Simulation summary

| crystal | space group | case | experiment | method | remark | result |
|---|---|---|---|---|---|---|
| BaSrTi₂O₆ | Cm | -1.6% (010) biaxial strain | - | GGA-PBEsol | - | mean electron mass 0.68 m_e |
| ReO3-type MoO₃ | Pm-3m | - | MoO3 (Pnma): volume = 12.69 Å³/atom (diffraction) | GGA-PBE | doubtful | volume 13.9 Å³/atom |
| PtS2 | P-3m1 | +2% biaxial strain in the (0001) plane, other dimensions held | - | GFN1-xTB (tight binding) | - | energy relative to the unstrained cell 6.906 meV/atom; mean in-plane stress, positive in tension 3.445 GPa |
| NbS₂Cl₂ | C2/m | -0.8% uniaxial deformation along [100] | - | r2SCAN+D3(BJ) | - | mean electron mass 2.01 m_e |
| Ge₃Hf₃N₈ | Pm | - | - | GGA-PBEsol | - | mean distance from the Hf site to its 4 nearest neighbours 2.036 Å |
| PbCdS2 | P4/mmm | - | - | LDA | - | bulk modulus 74 GPa |
| YbZnS2 | R-3m | at 8 GPa | - | GGA-PBE | - | change in volume -8.592 % |
| ScAl₂BN₄ | Cm | lattice fixed to that of GaAl₂BN₄ | - | PBE+D3(BJ) | doubtful | hole mass (harmonic mean over directions) 0.940 m_e |
| NbTi₂Si₂Ge | P2/m | - | - | GGA-PBEsol | - | computed band gap 0.00 eV |
| δ′-NbN | - | initially P63/mmc | - | PET-OMAD-S (machine-learned potential) | - | energy relative to the rocksalt structure -154.2 meV/atom |
| FePdNi | Imm2 | - | - | LDA | - | density of states within about 0.2 eV of the Fermi level 0.753 states/eV per atom; mean Fermi velocity 3.639 10⁵ m/s; spin polarisation near the Fermi level -56.46 %; largest spin moment on one atom 2.822 μB |
| K₆Cr₂O₇ | P2₁/c | - | - | PBE+U | - | volume 19.2 Å³/atom |
| BaTeF₆ | Fdd2 | +2% strain along the [010] axis, no transverse cell relaxation | - | GGA-PBEsol | - | computed band gap 5.11 eV |
| InAlSb2 | Cm | - | - | GGA-PBEsol | - | computed smallest direct gap 0.483 eV |
| PbTiO₂Te | Pmm2 | - | - | MACE-MPA-0 (machine-learned potential) | doubtful: it includes the strain energy of another functional's geometry | energy of formation -1.54 eV/atom |
| HfSi3O8 | P2/m | - | - | PET-OMAD-S (machine-learned potential) | - | volume 8.9 Å³/atom |
| VSnSe₄ | P-3m1 | -2.4% (0001) biaxial strain | - | PBE+D3(BJ) | doubtful: the average over energy may be far from the value at the Fermi level itself, and can even change the other way | density of states within about 0.2 eV of the Fermi level 0.375 states/eV per atom |
| ZrTiO₄ | C2 | lattice fixed to that of ZrSnO₄ | unstrained ZrTiO4 (alloy, Pbcn): band gap = 3.65 eV (diffuse reflectance at room temperature) | HSE03 | - | computed band gap 4.97 eV |
| ZrNbO₄ | P-4m2 | - | - | WC | doubtful: it includes the strain energy of another functional's geometry | energy of formation -3.01 eV/atom |
| 4H-GeC | P63mc | - | - | GFN1-xTB (tight binding) | - | computed band gap 3.01 eV |
| CdSiP2 | R3m | - | CdSiP2 (I-42d): formation enthalpy = -108.8 kJ/mol, or -0.2819 eV/atom | PET-MAD-S 1.6 (machine-learned potential) | - | energy of formation -0.06 eV/atom |
| rocksalt ZnS | Fm-3m | - | ZnS (sphalerite, F-43m): formation enthalpy = -206 kJ/mol, or -1.068 eV/atom (298 K) | r²SCAN | - | energy of formation -0.67 eV/atom |
| Pb2HfTiO6 | Amm2 | - | - | MACE-MPA-0 (machine-learned potential) | - | energy of formation -2.60 eV/atom |
| Fe3In2 | R-3m | -0.5% biaxial strain in the (0001) plane | - | vdW-DF-C09 | - | net moment 1.16 μB/atom |
| bcc Na | - | - | shear modulus = 2.53 GPa, Young's modulus = 6.8 GPa (bcc, 298 K), C11 = 7.4 GPa (single crystal, 293 K), C12 = 6.22 GPa (bcc, single crystal) | GGA-PBEsol | - | density of states within about 0.2 eV of the Fermi level 0.462 states/eV per atom; mean Fermi velocity 10.59 10⁵ m/s; shear modulus (Hill average) 2.74 GPa; Young's modulus (Hill average) 7.34 GPa; elastic constant C11 8.65 GPa; elastic constant C12 7.31 GPa |
| RuAs2 | Pnnm | on the lattice of RuP2 | - | r²SCAN | - | mean electron mass 0.62 m_e |
| GaS | - | isolated sheet | - | GGA-PBE | - | energy of formation -0.66 eV/atom |
| WSeTe | - | isolated sheet, in-plane ε_xx = ε_yy = -1.2% | - | GGA-PBEsol | - | electron affinity 3.53 eV |
| CrB-type SrSi | Cmcm | - | volume = 27.64 Å³/atom (diffraction) | GGA-PBEsol | - | volume 26.9 Å³/atom |
| ZnSnO₂ | P4mm | - | - | rev-vdW-DF2 | - | elastic constant C11 92.12 GPa; elastic constant C12 84.82 GPa; elastic constant C13 7.86 GPa; elastic constant C33 17.17 GPa; elastic constant C44 -4.79 GPa |
| TiFe | Pm-3m | +3.6% biaxial strain in the (001) plane, other dimensions held | - | LDA | - | mean Fermi velocity 3.856 10⁵ m/s |
| Cu2GaAlO4 | P2/m | - | - | MACE-MPA-0 (machine-learned potential) | without LO-TO splitting | top optical phonon 670 cm-1 |